Computed values

| compound | space group | case | method | remark | result | observed |
|---|---|---|---|---|---|---|
| NbZr₂HfN₄ | I-4m2, no. 119 | - | r2SCAN meta-GGA | without LO-TO splitting | ω_max(Γ) 524 cm⁻¹ | - |
| Be₂BaN₂ | I4/mcm, no. 140 | keeping the SrBe₂N₂ lattice | DFT (PBEsol) | - | directional harmonic mean hole mass ⟨1/m_h*⟩⁻¹ 1.267 mₑ | - |
| AlRhRuMo | P4mm, no. 99 | - | DFT (PBE) | doubtful: it includes the strain energy of another functional's geometry | heat of formation -0.45 eV atom⁻¹ | - |
| KLiSe | P4/nmm | - | AM05 | - | cell volume per atom 24.4 Å³ per atom | volume 24.62 Å³/atom (diffraction) |
| Hf3MoN4 | P-6m2 | - | r2SCAN meta-GGA | - | elastic stiffness c33 544.7 GPa; elastic stiffness c44 83.16 GPa; Voigt-Reuss-Hill Poisson ratio ν_VRH 0.304; aggregate compressional wave velocity V_P 6.016 km s⁻¹; polycrystalline shear wave velocity 3.192 km s⁻¹; elastic Debye temperature θ_D 474.7 K | - |
| ZnSe | - | +1% isotropic strain within the (110) plane | HSE03 | - | theoretical band-gap energy 2.19 eV | unstrained ZnSe (cubic, F-43m): band gap 2.6 eV |
| HfZr2CN2 | P3m1 | - | PET-MAD-S 1.6 (machine-learned potential) | - | bulk elastic modulus 209 GPa | - |
| delafossite CuLaO₂ | R-3m, no. 166 | P = 16 GPa | r2SCAN meta-GGA | - | theoretical band-gap energy 2.73 eV | - |
| HgMgS2 | R3m | - | DFT-LDA | - | elastic Debye temperature θ_D 211.3 K | - |
| oldhamite (CaS) | - | P = 2 GPa | PET-OMAD-S (machine-learned potential) | without LO-TO splitting | ω_max(Γ) 245 cm⁻¹ | CaS (Fm-3m) at ambient pressure: highest zone-centre phonon 229 cm⁻¹ (single crystal, infrared reflection) |
| NbTaC | P3m1, no. 156 | superlattice with a 1 + 1 repeat | DFT (PBE) | - | theoretical band-gap energy 0.00 eV | - |
| Al₃AsSb₂ | I-4m2, no. 119 | keeping the Al₃PSb₂ lattice | r2SCAN+D3(BJ) | - | theoretical smallest direct gap 1.344 eV | - |
| ceria (CeO₂) | Fm-3m, no. 225 | +1% axial strain in the [111] direction | optB88-vdW | - | theoretical band-gap energy 1.34 eV | unstrained CeO2 (fluorite, Fm-3m): band gap 3.23 eV (diffuse reflectance) |
| cubic Na₂S | - | -1.5% isotropic strain within the (110) plane | DFT (PBEsol) | - | aggregate compressional wave velocity V_P 5.453 km s⁻¹; polycrystalline shear wave velocity 3.116 km s⁻¹; elastic Debye temperature θ_D 365.7 K | - |
| Mo | - | P = 5 GPa | r2SCAN meta-GGA | - | room-temperature resistivity 5.0 μΩ·cm | Mo (bcc, Im-3m) at ambient pressure: resistivity 5.2 μΩ cm (273 K) |
| AlB2-type MgB₂ | P6/mmm, no. 191 | -1.6% axial strain in the [0001] direction | DFT (PBEsol) | - | ρ_ph(300 K) in the ab plane 5.656 μΩ·cm; ρ_c (phonon-limited, 300 K) 4.772 μΩ·cm; total EPC strength λ 0.577; 300 K electron mean free path 20.95 nm | unstrained MgB2 (AlB2 type, P6/mmm): resistivity 10 μΩ cm (300 K, clean sample); unstrained MgB2 (P6/mmm): resistivity 9.6 μΩ cm (polycrystal, 300 K), electron–phonon coupling constant 0.89 (polycrystal, 87.7% dense, by McMillan's formula, McMillan formula with Tc = 39 K) |
| LaRu2P2 | I4/mmm | - | r2SCAN meta-GGA | - | ρλ along the c-axis 9.155 10⁻¹⁶ Ω m² | - |
| WRuN | P4/nmm, no. 129 | - | PET-MAD-S 1.6 (machine-learned potential) | - | min. optical phonon freq. at Γ (imag. as negative) 77.47 cm⁻¹ | - |
| rock-salt NbC | Fm-3m | +1.6% biaxial strain in the (111) plane | DFT (PBEsol) | without LO-TO splitting | ω_max(Γ) 522 cm⁻¹ | unstrained NbC (Fm-3m): zone-centre TO phonon 17 THz (zone-centre optical mode, TO and LO not distinguished) |
| AlB₂P₂As | I-4m2, no. 119 | +0.5% axial strain in the [001] direction | WC | - | strain energy E_s 0.207 meV/atom; uniaxial stress σ (positive in tension) 1.052 GPa | - |
| InBNP | P3m1, no. 156 | - | DFT (PBE) | - | heat of formation -0.12 eV atom⁻¹ | - |
| BaGe | Cmcm, no. 63 | keeping the BaSi lattice | r2SCAN meta-GGA | - | D(E) averaged from about 0.2 eV below to about 0.2 eV above E_F 0.269 states/eV per atom; mean Fermi velocity ⟨v_F⟩ 3.379 10⁵ m/s; free-carrier plasma energy averaged over all directions 1.837 eV; bulk resistivity × MFP, directional mean 61.55 10⁻¹⁶ Ω m² | - |
| gamma-CuTi-type AgTi | - | +3% isotropic strain within the (001) plane | MACE-MPA-0 (machine-learned potential) | - | cell volume per atom 17.8 Å³ per atom | unstrained AgTi (P4/mmm): volume 17.17 Å³/atom (diffraction) |
| ordered Ta₀.₅Nb₀.₅N | Pmm2, no. 25 | - | PET-OMat-S (machine-learned potential) | - | bulk elastic modulus 331 GPa | - |